Computed values

[WC] wurtzite HgTe [P63mc, No. 186]: computed bandgap energy = 0.00 eV; vs lab value: HgTe (F-43m): band gap = 0 eV (a semimetal, at an unstated temperature)
[HSE12s] Ta2Mo2CN3 [Pmm2]: computed bandgap energy = 0.00 eV
[DD-r2SCANH] CsB2NbO6 [R-3m]: computed bandgap energy = 5.27 eV
[WC] Cu-Mo compound CuMo5 [Cmmm, No. 65]: computed bandgap energy = 0.00 eV
[HSE06] ZrAuAl2 [P4/mmm]: computed bandgap energy = 0.00 eV
[HSE06] Hf2Nb3Pt [R-3m]: computed bandgap energy = 0.00 eV
[PBEsol] Mg-Y-Al-In compound Mg3Y6Al2In [Immm, No. 71], +3% [010]/[001] shear strain: computed bandgap energy = 0.00 eV
[HSEsol+SOC] Zr3RhSi3Ge2 [P-62m], on the lattice of Zr3RhGa3Ge2: computed bandgap energy = 0.00 eV